DFT results

Hg₂Zn₂Se₃Te [Cm]; r2SCAN (remark: without LO-TO splitting); ω_max(Γ) 210 cm-1
cadmium indium telluride [I4/m]; HSE06; calculated VBM–CBM gap 1.3 eV; vs measured: CdIn2Te4 (I-4): band gap = 1.15 eV (indirect)
TiSnS₄ [I-4]; B1WC; calculated minimum direct energy gap 2.285 eV
YNiGa [P6₃/mmc]; PBEsol+DMFT; largest local d moment surviving at long times in the paramagnet 0.064 μB; maximum equal-time d-shell moment 1.025 μB; quasiparticle mass enhancement 1.127
SrMg₂P₂ [P-3m1], +2.4% [0001] uniaxial strain; N12-SX; calculated VBM–CBM gap 2.1 eV
MoNi₂Al₃ [P4/mmm]; PBEsol; min. optical phonon freq. at Γ (imag. as negative) 112.7 cm-1
MgCdSe₂ [R3m], -2.4% [0001] uniaxial strain; SevenNet-0 (machine-learned potential); strain-induced change in total energy 2.732 meV atom⁻¹; applied uniaxial stress (σ > 0 for tension) -1.213 GPa
BaCaC₄N₄S₄ [C2]; rev-vdW-DF2 (remark: doubtful: it includes the strain energy of another functional's geometry); formation energy per atom -0.5 eV per atom
CaIn₂SnO₆ [R3], (10-10)-plane biaxial strain: +1.5%; LDA; volume 13 Å^3/atom
Rh₂Ni [Immm]; PBEsol; N(E) within ~0.2 eV of EF 1.668 states/eV per atom; avg. Fermi velocity vF 2.684 10⁵ m/s; Voigt–Reuss–Hill shear modulus 131.4 GPa; Young's modulus (Voigt–Reuss–Hill average) 339.9 GPa; ν (Hill average) 0.293; polycrystalline longitudinal sound velocity 6.199 km/s
Ga₃AlPAs₃ [Amm2]; r2SCAN; volume 22 Å^3/atom
Y₂PdCdAl₄ [Amm2]; PET-OMat-S (machine-learned potential) (remark: without LO-TO splitting); ω_max(Γ) 364 cm-1
Ge₂Si [Imm2], -3% [001] uniaxial strain; Tersoff (force field); volume 21 Å^3/atom
In₄AlSb₄As [Imm2]; r²SCANh; volume 32 Å^3/atom
strontium orthostannate [Pbam]; GW (G₀W₀@HSE06); calculated VBM–CBM gap 4.8 eV; vs measured: Sr2SnO4 (Cmce): optical gap = 4.6 eV (roughly, at an unstated temperature, by optical absorption)
La3P2S [Immm]; AM05; formation energy per atom -1.8 eV per atom